Simulation summary

| compound | space group | functional | remark | result | measured |
|---|---|---|---|---|---|
| CaPt2O4 | P42/mmc | DFT-r2SCAN | the magnetic order is undecided | maximum local magnetic moment 0.10 μ_B; μ_0M_s 0.07 T; magnitude of the spin polarization at the Fermi level 26 %; energy by which FM order is favored over the best competing order 2 meV per magnetic atom | - |
| Hg3Tc2O8 | P-1 | r²SCAN+rVV10 | - | average volume per atom 17.6 Å³ per atom | - |
| alpha-thorium(IV) chloride | - | DFT-r2SCAN | - | average volume per atom 27.3 Å³ per atom | ThCl4 (I41/amd): volume 26.98 Å³/atom (diffraction) |
| BaLa2S4 | I-42d | DFT-r2SCAN | - | volumetric mass density 5.01 g/cm³; E_hull (compound itself excluded from the hull) 21 meV per atom; cohesive energy (E_coh) 5.59 eV/atom | BaLa2S4 (Th3P4 type, I-43d): density 5.09 g/cm³ (X-ray density) |
| Cu2MgO4 | C2/c | DFT (LDA) | - | ΔHf -1.33 eV/atom | - |
| LiLaSb2 | P4/nmm | DFT-r2SCAN | - | ΔHf -1.06 eV/atom | - |
| LaNb2VO6 | P1 | DFT-r2SCAN | - | total magnetic moment per atom 0.00 μB/atom | - |
| Co3S2Br2 | P-4m2 | r²SCAN+rVV10 | - | volumetric mass density 4.40 g/cm³; E_hull (compound itself excluded from the hull) 24 meV per atom; cohesive energy (E_coh) 3.97 eV/atom | - |
| Gd2MnO6 | I-42m | DFT-PBE | - | ΔHf -2.53 eV/atom | - |
| MnTiBr4 | P-3m1 | r²SCAN+U+rVV10 | - | ΔHf -1.36 eV/atom | - |
| Pb2CrWO6 | I4mm | r²SCAN+U | - | E_hull (compound itself excluded from the hull) 75 meV per atom | - |
| Tl2MnSnTe4 | I-42m | r²SCAN+rVV10 | - | total magnetic moment per atom 0.00 μB/atom | - |
| Y2FeOs3 | R-3m | DFT-r2SCAN | - | average volume per atom 17.6 Å³ per atom | - |
| Ca2MgFeSn2 | P4/nmm | DFT-r2SCAN | - | calculated energy gap 0.00 eV | - |
| TlHgBr3 | Pnma | r²SCAN+rVV10 | - | volumetric mass density 7.00 g/cm³; E_hull (compound itself excluded from the hull) -6 meV per atom; cohesive energy (E_coh) 2.23 eV/atom | - |
| SbO2F | Pnma | r²SCAN+rVV10 | - | incompressibility 60 GPa | - |
| Li7Sb2 | P-3m1 | DFT-PBE | - | average volume per atom 17.5 Å³ per atom | - |
| AgFeS2 | I-42d | r²SCAN+rVV10 | - | total magnetic moment per atom 0.00 μB/atom | - |
| FeTiO3 | C2/c | r²SCAN+U | - | maximum local magnetic moment 3.33 μ_B; μ_0M_s 0.00 T; energy by which FM order is favored over the best competing order -9.6 meV per magnetic atom | FeTiO3 (R-3): ordered moment 4 μB (for Fe, approximate, neutron diffraction) |
| Au2BeGa2 | P-3m1 | DFT-r2SCAN | - | ΔHf -0.06 eV/atom | - |
| Ra2SeBr2 | P-3m1 | r²SCAN+rVV10 | - | volumetric mass density 5.80 g/cm³; E_hull (compound itself excluded from the hull) 65 meV per atom; cohesive energy (E_coh) 4.14 eV/atom | - |
| RhVCl6 | Fdd2 | DFT-PBE | - | average volume per atom 24.6 Å³ per atom | - |
| NaFe2O3 | C2 | r²SCAN+U | - | calculated energy gap 0.76 eV | - |
| HfW2O8 | C2/c | DD-r²SCANH with spin-orbit coupling | - | DD-r2SCANH minimum direct gap minus fundamental gap 0.02 eV | - |
| Rb2NaRhBr6 | P-3m1 | r²SCAN+rVV10 | - | total magnetic moment per atom 0.00 μB/atom | - |
| MnFeO3 | Ibca | r²SCAN+U | - | volumetric mass density 5.00 g/cm³; E_hull (compound itself excluded from the hull) 19 meV per atom | MnFeO3 (bixbyite, Ia-3): density 4.945 g/cm³ |
| EuRh2Be3 | P6/mmm | DFT-PBE | - | average volume per atom 14.3 Å³ per atom | - |
| Zr4W3 | P6/mmm | DFT-PBE | - | total magnetic moment per atom 0.00 μB/atom | - |
| hexagonal perovskite barium nickelate | - | PBE+U | - | calculated energy gap 1.47 eV | - |
| CsAlCl4 (cesium aluminum chloride) | I-4 | DFT-r2SCAN | - | volumetric mass density 2.67 g/cm³; E_hull (compound itself excluded from the hull) 9 meV per atom; cohesive energy (E_coh) 3.66 eV/atom | - |
| W2Be2C3 | P63/mmc | DFT-r2SCAN | - | average volume per atom 8.7 Å³ per atom | - |
| NH4FeS2 | I-42d | DFT-r2SCAN | - | average volume per atom 13.7 Å³ per atom | - |